According to DFT-PBEsol, Hg5S3SeTe (R3m) has an E_f of -0.15 eV per atom.
According to PBE+U, rhombohedral Sr2NiB6O12 (#148) has an E_f of -2.86 eV per atom.
According to DFT (LDA), orthorhombic GeZr2TiO8 (#25) has an E_f of -3.16 eV per atom.
According to WC, monoclinic SbGaAl2N4 (#6) (remark: doubtful: it includes the strain energy of another functional's geometry) has an E_f of -0.52 eV per atom.
At the SevenNet-0 (machine-learned potential) level, rhombohedral InGaSbAs (#160) shows an E_f of -0.18 eV per atom.
According to DFT-PBEsol, cubic SrPb3 (#221) has an E_f of -0.39 eV per atom.
At the PET-OMat-S+D3(BJ) (machine-learned potential) level, monoclinic YInAlN3 (#12) shows an E_f of -0.94 eV per atom.
According to DFT-PBE, trigonal NdTaFe4 (#164) has an E_f of 0.01 eV per atom.
At the PBE+D3(BJ) level, monoclinic InGa3Al2N6 (#8) (remark: doubtful: it includes the strain energy of another functional's geometry) shows an E_f of -0.77 eV per atom.
At the SevenNet-0 (machine-learned potential) level, Fe4BiP (P4mm) shows an E_f of 0.02 eV per atom.
According to LAK, rhombohedral ScBi2TiO6 (#146) (remark: doubtful: it includes the strain energy of another functional's geometry) has an E_f of -2.41 eV per atom.
At the DFT (LDA) level, MoO3-II (P21/m) (remark: doubtful: it includes the strain energy of another functional's geometry) shows an E_f of -2.25 eV per atom. In the lab, MoO3 (Pnma) shows a formation enthalpy of -745.3 kJ/mol, or -1.931 eV/atom (298 K, Kubaschewski thermochemical tables).
At the DFT-PBE level, monoclinic Ta8Nb2B5 (#12) (remark: doubtful: it includes the strain energy of another functional's geometry) shows an E_f of -0.39 eV per atom.
At the PET-OMAD-S (machine-learned potential) level, monoclinic PbCdSe2 (#8) (remark: doubtful: it includes the strain energy of another functional's geometry) shows an E_f of -0.37 eV per atom.
At the SevenNet-l3i5 (machine-learned potential) level, Bi2RuAlO6 (P4/mmm) shows an E_f of -1.34 eV per atom.
At the r2SCAN+D3(BJ) level, orthorhombic CuBiTeCl2 (#63) shows an E_f of -0.60 eV per atom.